crystal; symmetry; system; theory; remark; result; observed
Ba4S2SeTe; No. 47; +0.5% [001] uniaxial strain; r²SCAN0+SOC; -; calculated smallest direct gap 3.345 eV; -
BaCd4In4Sr3; No. 6; -; PET-OMat-S (machine-learned potential); -; "shear modulus (Hill average) 15.84 GPa; Young's modulus (Hill average) 40.68 GPa; Poisson's ratio (Hill average) 0.284; longitudinal speed of sound in a polycrystal 3.001 km/s; transverse speed of sound in a polycrystal 1.648 km/s; elastic Debye temperature 174.0 K"; -
GaIO6Pb; No. 149; -; HSE06 hybrid DFT; -; calculated band gap 3.07 eV; -
WPtAu; P4/nmm; -; HSE06 hybrid DFT; -; "density of states within about 0.2 eV of the Fermi level 0.336 states/eV per atom; shear modulus (Hill average) 59.94 GPa; Young's modulus (Hill average) 165.2 GPa; elastic constant C11 414.0 GPa; elastic constant C12 146.0 GPa; elastic constant C13 162.0 GPa"; -
Au3NbTa; No. 63; -; WC; -; formation energy -0.11 eV per atom; -
Cu4InY; No. 216; -; DFT (PBEsol); without LO-TO splitting; highest zone-center phonon 272 cm⁻¹; -
BiNaS2; No. 166; fixed NaBiSe2 cell; DFT (PBEsol); -; static dielectric constant 96.6; -
O2Te; No. 5; under 4.5 GPa; HSE06 hybrid DFT; -; calculated smallest direct gap 4.158 eV; O2Te (alpha-O2Te (paratellurite), P41212) at ambient pressure: smallest direct gap = 3.79 eV (powder, diffuse reflectance spectroscopy)
C3In5N; No. 186; -; DFT (PBEsol); without LO-TO splitting; highest zone-center phonon 566 cm⁻¹; -
HfIn3Pt3Zr2; No. 38; -; DFT-LDA; -; density of states within about 0.2 eV of the Fermi level 0.316 states/eV per atom; -
Co2NbSi2; No. 139; ε_biax = +2.4% in the (100) plane; r2SCAN meta-GGA; -; "density of states within about 0.2 eV of the Fermi level 0.467 states/eV per atom; energy relative to the unstrained cell 17.16 meV/atom; mean in-plane stress, positive in tension 8.718 GPa"; -
PbSbO2F; P21/m; -; DD-r²SCANH+SOC; -; calculated band gap 4.55 eV; -